cubic RbTe₂O₆ in Fd3̄m by r²SCAN → magnetic moment per atom 0.0 μB per atom
cubic BiCuSr₂ in Fm3̄m, temperature: 300, bands: hse06, carriers: electrons, doping: 19 by phonons at Γ and the response to a field (r²SCAN+rVV10) → εs (AMSET input) 43.5, effective polar-optical-phonon (POP) energy 15 meV
tetragonal PdBe₃Te₄ in P4̄m2 by r²SCAN+rVV10 → E_form -0.4 eV per atom
cubic In₂SrO₄ in Fd3̄m by HSE06 → E_form -2.0 eV per atom
delafossite InCuO₂ by r²SCAN+U, harmonic → minimum Γ-point optical phonon frequency using r2SCAN with a Hubbard U correction (imaginary modes negative) 121 1/cm, max. phonon frequency at q = 0 (r2SCAN+U, without NAC) 665 1/cm, minimum phonon frequency over cell-doubling q-points calculated with r2SCAN+U (negative values indicate imaginary modes) 35 1/cm, lowest phonon frequency ω_min in r2SCAN+U (negative if imaginary, otherwise set to 0) 0 1/cm, highest lattice vibrational frequency from r2SCAN with a Hubbard U correction 721 1/cm, r²SCAN+U mean phonon frequency ⟨ω⟩ 310 1/cm [experimental value: highest zone-centre phonon 678 cm⁻¹ (3-layer polytype, powder, Raman)]
cubic CuTa₃ in Pm3̄n by r²SCAN → magnetic moment per atom 0.1 μB per atom
PtAu4 in R-3m by r²SCAN, from the Fermi surface → direction-averaged plasma frequency 7.38 eV
orthorhombic SnCs₂Br₂F₂(010) slab in Pnma by r²SCAN+rVV10 → surface formation energy 0.1 J/m²
trigonal Al₈Fe₃CoN₁₂ in P3m1, wavelength: 555, thickness: 200 by r²SCAN → yellowness (b*) 4, chroma in the L*a*b* color space 5, solar absorptivity of a planar surface 72 %, light transmittance τv of a layer of thickness 200 nm under daylight illumination 0.00 %
rhombohedral GaZn₃MgAsSe₄ in R3m by r²SCAN → bulk modulus B0 62 GPa
rhombohedral SnCdI₆(011̄5) slab in R3 by r²SCAN+rVV10 (remark: may be polar) → surface formation energy 0.2 J/m²
GdLu3O6 in R3 by r²SCAN → E_form -3.8 eV per atom